{"compound": "MgIn₂Te₄ (magnesium indium telluride)", "space_group": "R3̄m", "method": "r2SCAN+rVV10", "average volume per atom [A^3/atom]": 34.2}
{"compound": "Nb7 P4", "space_group": "C2/m", "method": "DFT-r2SCAN", "average volume per atom [A^3/atom]": 15.8, "measured": "volume 15.65 Å³/atom (diffraction)"}